- Cd$_{2}$OSe (I$\bar{4}$2d): SevenNet-l3i5+D3(BJ) (machine-learned potential) mean atomic volume 21.7 Å³ per atom
- rutile vanadium dioxide: BLYP D(E) averaged from about 0.4 eV below to about 0.4 eV above E$_{F}$ 0.534 states/eV per atom, spin polarization near E$_{F}$ 86.36 %, largest on-site spin moment 1.025 Bohr magnetons
- AuPd$_{4}$ (R$\bar{3}$m): HSE06 ΔH$_{f}$ -0.03 eV per atom
- full-Heusler YPd$_{2}$Sb: HSE06 mean atomic volume 19.3 Å³ per atom
- Ag$_{7}$In$_{3}$ (C2/m): vdW-DF2 (remark: doubtful: it includes the strain energy of another functional's geometry) ΔH$_{f}$ 0.16 eV per atom
- GdSn$_{3}$ (P4/mmm): LDA (VWN) magnetic moment per atom 0.00 Bohr magnetons per atom
- Hf$_{4}$MoN$_{4}$ (I4/m), on the lattice of Hf4ZrN4: PBEsol D(E) averaged from about 0.2 eV below to about 0.2 eV above E$_{F}$ 0.295 states/eV per atom, G$_{VRH}$ 130.8 GPa, E$_{VRH}$ 322.8 GPa, elastic tensor component C$_{11}$ 349.0 GPa, elastic tensor component C$_{12}$ 129.9 GPa, elastic tensor component C$_{13}$ 86.39 GPa
- Hf$_{2}$Zr$_{2}$SSe$_{7}$ (P3m1), -1.5% biaxial strain in the (0001) plane: r2SCAN+rVV10 strain perpendicular to the (0001) plane 0.707 %
- potassium cyanide (R3m): HSE06 calculated band gap 6.77 eV
- Co$_{8}$NiAg (P3m1): rMS-RPBEl calculated band gap 0.00 eV
- SrIrGaO$_{6}$ (P312): PBEsol ΔH$_{f}$ -1.53 eV per atom
- SnGe$_{3}$Pb$_{6}$ (I$\bar{4}$m2), +1.5% biaxial strain in the (001) plane: BLYP D(E) averaged from about 0.2 eV below to about 0.2 eV above E$_{F}$ 0.239 states/eV per atom
- TiZrO$_{4}$ (C2/m): HSE06 calculated band gap 4.71 eV [experimental value: TiZrO4 (alloy, Pbcn): band gap = 3.65 eV (diffuse reflectance at room temperature)]
- SeOCl$_{2}$ (P2$_{1}$/m), at 2 GPa: HSE06+BSE binding energy E$_{bind}$ of the lowest momentum-direct exciton 1.209 eV, lowest dipole-allowed exciton energy 2.905 eV, absorption edge at α = 10 μm⁻¹ 2.829 eV, R(589 nm) 15.06 %, n at 589 nm 2.268
- Ba$_{2}$PdAu$_{3}$Ga$_{4}$ (P$\bar{4}$m2): PBEsol lowest zone-center optical phonon frequency (negative if imaginary) 21.84 1/cm
- Ti$_{3}$Co$_{7}$ (C2/m), at 5 GPa: r2SCAN calculated band gap 0.00 eV
- NiAu$_{8}$ (I4/mmm): SG4 D(E) averaged from about 0.2 eV below to about 0.2 eV above E$_{F}$ 0.400 states/eV per atom
- FeCuSi (Cmcm), at 4 GPa: PBEsol largest Fe–ligand distance in the first coordination shell 2.578 Å, dilatation ΔV/V -2.032 %
- Cd$_{6}$SnSiNF (F$\bar{4}$3m): r2SCAN mean atomic volume 20.1 Å³ per atom
- TaWN2 (P-6m2), -1.2% biaxial strain in the (0001) plane: r2SCAN (remark: without LO-TO splitting) highest Γ-point phonon frequency 554 1/cm
- ZrMn$_{6}$GaPb$_{5}$ (P$\bar{6}$m2): HSE12s (remark: not the ground state) mean atomic volume 22.3 Å³ per atom
- Tl$_{3}$WO$_{3}$F$_{3}$ (R3), at 8 GPa: BEEF-vdW harmonic average of the effective mass of holes over crystal directions 1.768 mₑ
- UH2O4 (Cmce, orthorhombic), +3% biaxial strain in the (100) plane: r2SCAN+D3(BJ) mean atomic volume 11.1 Å³ per atom [experimental value: unstrained UH2O4 (Pbca): volume = 12.59 Å³/atom (diffraction)]
- Ba$_{5}$As$_{2}$OTe (P4/mmm): MACE-MPA-0 (machine-learned potential) ΔH$_{f}$ -1.53 eV per atom
- V$_{2}$CoAl (Immm): RPA@r2SCAN ΔH$_{f}$ -0.26 eV per atom
- Mg2CoZn3 (R-3m): HISS calculated band gap 0.00 eV
- Fe$_{3}$SnGe (R$\bar{3}$m), spins parallel: AM05 magnetic moment per atom 1.14 Bohr magnetons per atom
- GaAlBAs3 (Cm): PBEsol ΔH$_{f}$ -0.14 eV per atom
- Cu$_{2}$TlBSe$_{4}$ (Ama2): PET-OMat-S (machine-learned potential) K$_{0}$ 60 GPa
- Rh$_{7}$Li (Fm$\bar{3}$m): GFN1-xTB (tight binding) (remark: without LO-TO splitting) highest Γ-point phonon frequency 395 1/cm
- SrY$_{2}$F$_{8}$ (P4/mmm): r2SCAN mean atomic volume 15.4 Å³ per atom
- BaCaPb (Pnma), -1% biaxial strain in the (100) plane: PBEsol strain energy 1.466 meV atom⁻¹, mean biaxial stress (tension positive) -0.568 GPa